triclinic HfInYTe$_5$ in No. 2 | r2SCAN+rVV10 | theoretical density 6.15 g/cm^3 | E$_{hull}$ (compound itself excluded from the hull) 54 meV atom⁻¹ | cohesive energy of the solid 4.25 eV atom⁻¹ | DOS at the Fermi level 0.09 per eV per atom
rhombohedral Al$_{12}$Cd$_{11}$CaAs$_{12}$S$_{12}$ in No. 160 | r2SCAN+rVV10 | average volume per atom 23.1 Å³/atom
orthorhombic ClF$_5$ in No. 36 | r2SCAN | ΔE$_f$ -0.67 eV atom⁻¹
SnMo2O7 in P21/c | r2SCAN+rVV10 | theoretical density 6.03 g/cm^3 | E$_{hull}$ (compound itself excluded from the hull) 26 meV atom⁻¹ | cohesive energy of the solid 5.59 eV atom⁻¹ | DOS at the Fermi level 0.29 per eV per atom
V2MnCo3Si2 in Pn-3m | r2SCAN | theoretical density 7.29 g/cm^3 | cohesive energy of the solid 4.96 eV atom⁻¹ | DOS at the Fermi level 0.523 per eV per atom
cubic Nb$_3$Te in No. 223, (210) face | r2SCAN | WF 3.94 eV
Pt2TeSe4 in P-1 | r2SCAN+rVV10 | magnetic moment per atom 0.00 Bohr magnetons per atom
ZnBeSe2 in Pna21 | r2SCAN | calculated bandgap 3.17 eV
orthorhombic Ag$_2$O in No. 58 | the learned potential PET-MAD, at its own relaxed structure and not DFT's | volume V after geometry optimisation with a machine-learned force field 15.33 Å³/atom | MLFF-predicted E$_{form}$ after MLFF relaxation -0.039 eV atom⁻¹ | ΔE$_{MLIP}$ vs. competing phases (all phases MLIP-relaxed) 114 meV atom⁻¹; vs measured: Ag2O (Pn-3m): volume = 17.98 Å³/atom (diffraction), formation enthalpy = -31 kJ/mol, or -0.107 eV/atom (298 K, Kubaschewski thermochemical tables)
cubic Mg$_2$Ge | r2SCAN | ΔE$_f$ -0.35 eV atom⁻¹; vs measured: formation enthalpy = -103 kJ/mol (least negative of the published measurements)
AuAlTeO6 in P2/m, no spin | r2SCAN | ΔE$_f$ -1.37 eV atom⁻¹
rhombohedral GaZn$_2$MgN$_3$ in No. 160 | r2SCAN | modulus of elasticity in shear 64 GPa | elastic modulus 167 GPa
tetragonal Ga$_2$Fe$_5$MnN$_8$ in No. 111 | r2SCAN | average volume per atom 11.1 Å³/atom
orthorhombic In$_2$Ir in No. 70 | r2SCAN | magnetic moment per atom 0.00 Bohr magnetons per atom
monoclinic GeS$_2$ in No. 9 | r2SCAN+rVV10 | ΔE$_f$ -0.20 eV atom⁻¹; vs measured: GeS2 (P21/c): formation enthalpy = -125 kJ/mol, or -0.431 eV per atom (at 298 K, by fluorine bomb calorimetry)
tetragonal Rh$_3$WAs$_5$ in No. 116 | r2SCAN+rVV10 | magnetic moment per atom 0.00 Bohr magnetons per atom